Simulation summary

When MgZn3Te4 (I-42m) (+1.6% uniaxial strain along [110]) is calculated with DFT-PBEsol, the mean lateral strain ε_lat is -0.491 %. We ran rev-vdW-DF2 on SnCd3Se2Te2 (P4mm) ([110] axis strained by +1.6%, remaining dimensions unchanged) and found that its computed band gap is 0.0 eV. When Mg4GeSnO8 (P3m1) is calculated with MACE-MPA-0 (machine-learned potential), the E_form is -2.3 eV atom⁻¹. We ran DFT-PBE on PtNi3Al4 (P4/mmm) (-3% uniaxial deformation along [110]) and found that its computed band gap is 0.0 eV. We ran DFT (LDA) on Ba2SbNbO6 (Amm2) and found that its computed band gap is 0.6 eV. When ordered Mg0.5Zn0.5O (P3m1) is calculated with DFT (LDA), the computed band gap is 1.3 eV. Experiment gives Mg0.5Zn0.5O (alloy) a band gap of 4.5 eV (film, metastable solid solution). We ran r²SCAN0 on GeSi5 (C2/m) (-1.5% uniaxial strain along [010]) and found that its computed smallest direct gap is 1.816 eV. We ran DFT-PBEsol on InGa2Sb3 (P3m1) and found that its theoretical density is 5.606 g/cm³, its mean nearest-neighbor separation is 2.681 Å, its unit cell dimension a is 4.406 Å, its length of lattice vector c is 21.83 Å and its mean distance between the antimony site and the 4 closest atoms is 2.710 Å. When Sc3In3AlN7 (Cm) is calculated with DFT-PBEsol, the computed smallest direct gap is 1.321 eV. We ran DFT-PBEsol on Au4AgPdSn6 (P3m1) and found that its V/N is 22 Å³/atom. We ran DFT-PBEsol on Cd4SnSe5 (I4/mmm) (using the Pb4SnSe5 cell parameters) and found that its mean nearest-neighbor separation is 2.935 Å and its mean distance between the cadmium site and the 6 closest atoms is 3.025 Å. When Pb3ZrNb2O9 (Pm) is calculated with DFT (LDA), the E_form is -2.5 eV atom⁻¹. When ZrC (P63/mmc) is calculated with SCAN, the V/N is 15 Å³/atom. In experiments on ZrC (Fm-3m), the volume is 12.98 Å³/atom (298 K, diffraction). We ran DFT-PBEsol on HfMo (P-6m2) and found that its E_form is 0.4 eV atom⁻¹. When a 2D form of TaS2 (+0.75% equibiaxial in-plane strain) is calculated with DFT-PBE, the electronic density of states near the Fermi level (within about 0.2 eV) is 0.744 states/eV per atom, the strain energy is 1.886 meV/atom and the average in-plane stress σ2D (+ tensile, − compressive) is 1.176 N/m. We ran DFT-r2SCAN on LaLuS3 (C2/m) and found that its first-shell ⟨d⟩ at the S site is 3.022 Å. We ran MACE-MPA-0 (machine-learned potential) on NbMnIrNi (Pmm2) and found that its Hill-averaged shear modulus GH is 81.88 GPa and its E_VRH is 214.6 GPa. We ran PBEsol+D3(BJ) on vacancy-ordered double perovskite Cs2SnCl6 and found that its V/N is 28 Å³/atom. In the lab, it shows a volume of 30.77 Å³/atom (diffraction). We ran MACE-MPA-0 (machine-learned potential) on CsKSnCl6 (P42/mmc) and found that its V/N is 32 Å³/atom. When TaNbTiVO8 (Cm) is calculated with DFT (LDA), the unit cell dimension a is 12.28 Å, the b lattice parameter is 3.856 Å, the length of lattice vector c is 6.544 Å, the theoretical density is 5.621 g/cm³, the mean nearest-neighbor separation is 1.878 Å and the lattice parameter β (conventional cell) is 107.3 °. When LiAlSbNbO6 (Pm) is calculated with MACE-MPA-0+D3(BJ) (machine-learned potential), the minimum optical phonon frequency ω_min at the Γ point (imaginary modes negative) is -131.7 1/cm. When ordered Hg0.5Zn0.5Te (P3m1) is calculated with DFT-PBEsol, the minimum optical phonon frequency ω_min at the Γ point (imaginary modes negative) is 20.79 1/cm. We ran SCAN on LaIrP (I41md) and found that its electronic density of states near the Fermi level (within about 0.2 eV) is 0.623 states/eV per atom. We ran DFT-PBE on a 2D form of VSn3S8 (remark: doubtful) and found that its work function φ is 6.3 eV.